Simulation summary

Within PET-OMat-S (machine-learned potential), GdNiSb (F-43m) is found to have an atomic volume of 22 Å³ per atom.

Within mBJ, In$_{2}$AlSc$_{5}$N$_{8}$ (#3) (-2.25% biaxial strain in the (001) plane, other dimensions held) is found to have a calculated E$_{gap}$ of 2.3 eV.

ordered Sn$_{0.2}$Si$_{0.8}$ (#166) (+2.4% biaxial strain in the (10-10) plane) was studied in PET-OMat-S (machine-learned potential), where its atomic volume equals 24 Å³ per atom.

Ga$_{3}$Er (#221) (at 10 GPa) was studied in AM05+U, where its D(E) averaged from about 0.2 eV below to about 0.2 eV above E$_{F}$ equals 0.385 states/eV per atom, its mean carrier speed at the Fermi energy equals 7.205 10⁵ m/s, its spin polarization P close to the Fermi level equals -10.00 % and its maximum atom-resolved spin moment equals 2.973 μB.

Within HSE06+D3(BJ), a sheet of LiSbSe$_{2}$ (-1% biaxial strain in its plane) (remark: doubtful: the step to a band edge, which was taken from another method's bands, may not hold here) is found to have a calculated E$_{gap}$ of 0.0 eV.

Au2PbPSb (Amm2) was studied in SevenNet-l3i5 (machine-learned potential) (remark: without LO-TO splitting), where its highest phonon wavenumber at q = 0 (without LO–TO splitting) equals 357 cm^-1.

Within PET-OMat-S (machine-learned potential), Sn4SSeTe2 (Pm) (remark: doubtful: it includes the strain energy of another functional's geometry) is found to have an E$_{form}$ of -0.3 eV/atom.

Within LDA, YLaO$_{3}$ (#167) is found to have an E$_{form}$ of -3.8 eV/atom.

ordered Ga$_{0.2}$Al$_{0.8}$As (#44) (+0.5% uniaxial strain along [001]) was studied in PET-MAD-S 1.6+D3(BJ) (machine-learned potential), where its atomic volume equals 23 Å³ per atom.

Within PET-OMAD-S (machine-learned potential), W$_{2}$Hf$_{2}$PbS$_{6}$ (#123) is found to have a Voigt–Reuss–Hill shear modulus of 47.50 GPa, a VRH Young's modulus of 123.5 GPa, an elastic tensor component C$_{11}$ of 268.2 GPa, an elastic tensor component C$_{12}$ of 39.81 GPa, an elastic tensor component C$_{13}$ of 55.01 GPa and an elastic tensor component C$_{33}$ of 130.7 GPa.

Ge$_{3}$N$_{4}$ (#220) was studied in SevenNet-l3i5 (machine-learned potential), where its Voigt–Reuss–Hill shear modulus equals 98.94 GPa, its VRH Young's modulus equals 251.3 GPa, its elastic tensor component C$_{11}$ equals 258.2 GPa, its elastic tensor component C$_{12}$ equals 143.8 GPa and its elastic tensor component C$_{44}$ equals 142.8 GPa. As measured, Ge3N4 (Fd-3m) has a shear modulus of 188 GPa (laser ultrasonics).

Within PET-MAD-S 1.6 (machine-learned potential), Ga$_{9}$ScLu$_{2}$ (#164) is found to have a softest optical mode frequency at q = 0 (negative if unstable) of 72.96 cm^-1.

Within TPSS, Hf$_{2}$SrBaO$_{6}$ (#123) is found to have a calculated E$_{gap}$ of 3.8 eV.

PdSeS (Pca21) (+3% biaxial strain in the (010) plane, other dimensions held) was studied in rev-vdW-DF2 (remark: doubtful), where its energy relative to the unstrained structure equals 22.25 meV atom⁻¹.

hexagonal ReB$_{2}$ was studied in PET-OMat-S (machine-learned potential), where its atomic volume equals 9 Å³ per atom. In the lab, it shows a volume of 9.08 Å³/atom (diffraction).

TiSiC$_{2}$ (#156) was studied in PET-OMat-S (machine-learned potential) (remark: without LO-TO splitting), where its highest phonon wavenumber at q = 0 (without LO–TO splitting) equals 1208 cm^-1.

Within MACE-MPA-0 (machine-learned potential), TaSrNO$_{2}$ (#26) is found to have an E$_{form}$ of -2.5 eV/atom.

Within r2SCAN, Ga$_{2}$ZnAs$_{2}$ (#65) is found to have an E$_{form}$ of 0.1 eV/atom.

Within PET-OMAD-S (machine-learned potential), Pb$_{4}$S$_{2}$SeTe (#65) is found to have an atomic volume of 28 Å³ per atom.

A15 PtTi$_{3}$ was studied in RPBE, where its D(E) averaged from about 0.2 eV below to about 0.2 eV above E$_{F}$ equals 1.232 states/eV per atom.

Within MACE-MPA-0 (machine-learned potential), Ga3PtSm (I-4m2) is found to have an E$_{form}$ of -0.7 eV/atom.

ZrGe2SiO8 (C2/m) was studied in PBEsol, where its E$_{form}$ equals -2.4 eV/atom.

A sheet of RuBr$_{3}$ was studied in PBEsol, where its softest optical mode frequency at q = 0 (negative if unstable) equals 64.41 cm^-1.

ordered Si$_{0.25}$Ge$_{0.75}$ (#115) (-3% biaxial strain in the (001) plane) was studied in PBEsol, where its energy relative to the unstrained structure equals 18.41 meV atom⁻¹ and its average in-plane normal stress (+ tensile, − compressive) equals -4.662 GPa.

Within LDA, SnZnSe$_{2}$ (#99) is found to have an E$_{form}$ of -0.2 eV/atom.

V$_{3}$MnF$_{14}$ (#12) was studied in PBE+U, where its E$_{form}$ equals -3.0 eV/atom.

Within PBE+D3(BJ), ordered Ge$_{0.5}$Si$_{0.5}$S$_{2}$ (#115) is found to have a unit cell dimension a of 3.416 Å, a c lattice constant of 10.94 Å, a mass density of 2.980 g/cc and a mean NN distance of 2.202 Å.

Within PBE, ZnMg$_{5}$Se$_{6}$ (#65) is found to have an orientationally averaged effective hole mass (harmonic average) of 0.502 m₀, a Voigt–Reuss–Hill shear modulus of 40.84 GPa, a VRH Young's modulus of 100.6 GPa, a ν$_{H}$ of 0.231 and a polycrystalline longitudinal sound velocity of 5.133 km s⁻¹.

LiTaO3 (Pnma) was studied in MACE-MPA-0+D3(BJ) (machine-learned potential), where its ΔE relative to R3c equals 108.1 meV atom⁻¹.

wurtzite MgTe (P63mc) was studied in PBE, where its calculated E$_{gap}$ equals 2.6 eV. In experiments on it, the band gap is 3.49 eV (β, wurtzite, direct).

AlGaNP (#160) (at 10 GPa) was studied in PBEsol+D3(BJ), where its atomic volume equals 14 Å³ per atom.

Within r2SCAN, Sn$_{2}$Ag$_{3}$Ni$_{3}$ (#25) is found to have a D(E) averaged from about 0.2 eV below to about 0.2 eV above E$_{F}$ of 0.565 states/eV per atom.